At the r2SCAN+rVV10 level, Cd substituting for In (site 2 of 4) in In4GaAl3N8 [Pm] (1 in 8) shows a ΔE_sub of 2.33 eV.

At the GGA-PBEsol level, the (0 0 1) face of HfO₈SiSn₂ [Immm, No. 71] (10.0-Å-thick slab) shows an EA of 5.43 eV.

At the r²SCAN level, the neutral V_{Ir} defect in Ag₂IrZn₅ [C2/m, No. 12] (supercell size: 32 atoms) shows a near-Fermi-level density of states (DOS, window half-width ≈ 0.4 eV) of 0.278 states/eV per atom.

According to r2SCAN+SOC, V10Mo [C2/m] has a near-Fermi-level density of states (DOS, window half-width ≈ 0.4 eV) of 1.442 states/eV per atom.

Experimentally, BiClS (Pnma) has a formation enthalpy of -207.5 kJ/mol (powder, 298 K, decomposition pressure measurements). According to r2SCAN+D4, demicheleite-(Cl) (BiClS) has a formation enthalpy of -0.84 eV per atom.

At the HISS level, the (1 0 0) face of InMgPt₂ [I4/mmm, No. 139] (6.2-Å-thick slab) shows a near-Fermi-level density of states (DOS, window half-width ≈ 0.2 eV) of 0.353 states/eV per atom.

At the GGA-PBEsol level, Bi₂O₂Sr₂Te₃ [C2/m, No. 12] shows a lowest Γ-point phonon frequency excluding acoustic modes (imaginary reported as negative) of 46.21 cm-1.

At the EAM (force field) level, Al₂CoFe₄ [R3̄m, No. 166] shows an elastic constant C44 of 55.03 GPa, a Poisson's ratio from the Hill-averaged bulk and shear moduli of 0.293, a longitudinal wave velocity of the polycrystalline aggregate of 5.921 km/s, a polycrystalline transverse sound velocity of 3.203 km/s and an elastic Debye temperature θ_D of 458.7 K.

At the GGA-PBEsol level, In₂Ni₆SbSn [P6̄m2, No. 187] shows an incompressibility of 142 GPa.

When Se2Zr (P-3m1) is measured, the electron affinity is 5.02 eV ((001) face, photoemission threshold minus known band gap). At the HSE12 level, a 2D form of Se₂Zr [P6₃mc, No. 186] (2-layer-thick film) shows an EA of 4.97 eV.

According to HSE, the (112̄0) face of AlBaMgPd [R3m, No. 160] (6.7-Å-thick slab) has a near-Fermi-level density of states (DOS, window half-width ≈ 0.2 eV) of 0.673 states/eV per atom.

According to r2SCAN+SOC, the Mg_{Bi} defect in Bi₂GeTe₄ [R3̄m, No. 166] (substituted fraction x = 1/8) (remark: doubtful: it includes the strain energy of another functional's geometry) has a ΔE_sub of -1.15 eV.

At the EV93 level, the Au_{P} defect in Mg₂N₃P [Cmc2₁, No. 36] (dopant: Au, 25%) shows a total spin moment m_s of the cell of 1.999 Bohr magnetons and a maximum atom-resolved spin moment of 0.483 Bohr magnetons.

At the PET-OMat-S (machine-learned potential) level, a neutral Mg vacancy (next to 1 In and 11 Mg) in Mg8In [I4/mmm] (27-atom cell, Mg-rich) shows a formation energy of 0.73 eV.

According to LDA, the (101̄0) face of Cd₂MgSe₃ [P3̄m1, No. 164] (13.7-Å-thick slab) (remark: doubtful: it includes the strain energy of another functional's geometry) has an E_surf of 0.74 J/m².

According to LDA, the neutral S_{Pd} defect in Bi₂Pd₃S₂ [I2₁3, No. 199] (relative to the pure elements, supercell of 28 atoms) (remark: doubtful: it includes the strain energy of another functional's geometry) has a formation energy of 1.33 eV.

According to LDA, the (1 0 0) face of Cd₃Se₂Te [Imm2, No. 44] (13.2-Å-thick slab) (remark: doubtful: it includes the strain energy of another functional's geometry) has an E_surf of 0.38 J/m².

According to GGA-PBEsol, the Zr_{Ta} defect (site 2 of 2) in Nb₃P₄Ta [Cm, No. 8] (substituted fraction x = 1/4) (remark: doubtful: the average over energy may be far from the value at the Fermi level itself, and can even change the other way) has a near-Fermi-level density of states (DOS, window half-width ≈ 0.4 eV) of 0.374 states/eV per atom.

At the MACE-MPA-0 (machine-learned potential) level, CaCu₂La₂O₆ [I4/mmm, No. 139] shows an elastic constant C44 of 29.46 GPa, a Poisson's ratio from the Hill-averaged bulk and shear moduli of 0.330, a longitudinal wave velocity of the polycrystalline aggregate of 5.710 km/s, a polycrystalline transverse sound velocity of 2.880 km/s and an elastic Debye temperature θ_D of 408.0 K.

According to GGA-PBEsol, the neutral Oᵢ defect in InTi₂ [P6₃/mmc, No. 194] (relative to the pure elements, supercell of 36 atoms) (remark: doubtful: the cell, or its vacuum, may be too small for this result) has a formation energy of -4.56 eV.

At the AM05 level, FeO₆RuSr [P312, No. 149] shows a magnetization M of 0.38 μ_B/atom.

According to SOGGA, the Al_{Si} defect (site 5 of 5) in C₆Ge₂Si₅Sn₃ [P1, No. 1] (substituted fraction x = 1/10) (remark: doubtful: it includes the strain energy of another functional's geometry) has a ΔE_sub of -0.81 eV.

At the r2SCAN+SOC level, the (0001) surface of TaRu3 [R-3m] (21.9 Å film) shows a near-Fermi-level density of states (DOS, window half-width ≈ 0.2 eV) of 1.014 states/eV per atom.

According to optB86b-vdW+SOC, the Mn_{Si} defect in C40 MoSi₂ (substituted fraction x = 1/18) (remark: doubtful: the moment doesn't fit the electron count, so bands are partly filled on this k-mesh) has a total spin moment m_s of the cell of 3.7 Bohr magnetons, a maximum atom-resolved spin moment of 3.116 Bohr magnetons and a maximum absolute local orbital moment of 0.034 Bohr magnetons.

At the WC level, the (110) surface of LaYRuCu [F-43m] (7.3 Å film) (remark: doubtful: it includes the strain energy of another functional's geometry) shows an E_surf of 1.30 J/m².

At the PET-OMat-S (machine-learned potential) level, the Sn_{Au} defect in purple plague (Al₂Au) (substituted fraction x = 1/16) shows a ΔE_sub of 1.82 eV.

At the SOGGA level, MgCdTe2 [Cm] shows a reciprocal of the direction-averaged inverse hole effective mass of 0.281 m0.

According to SOGGA, the Te_{V} defect in gurimite (Ba₃O₈V₂) (dopant: Te, 25%) (remark: doubtful) has a total spin moment m_s of the cell of 0.200 Bohr magnetons and a maximum atom-resolved spin moment of 0.047 Bohr magnetons.

According to MACE-MPA-0 (machine-learned potential), PbTe₄Y₂ [C2/m, No. 12] (remark: without LO-TO splitting) has a highest optical phonon frequency at Γ of 171 cm-1.

At the LDA level, a 2D form of Hf₃Te₈V [R3̄m, No. 166] (2-layer-thick film) (remark: doubtful) shows a magnetization M of 0.12 μ_B/atom.

At the HSE level, a neutral O vacancy (site 4 of 7) in ThTa2O7 [P-1] (40-atom cell, from the pure elements) (remark: doubtful: it includes the strain energy of another functional's geometry) shows a formation energy of 6.18 eV.

According to MS0, the neutral Fᵢ defect in C₇GeSi₇Sn [Pmm2, No. 25] (relative to the pure elements, supercell of 32 atoms) (remark: doubtful: it includes the strain energy of another functional's geometry) has a formation energy of -0.72 eV.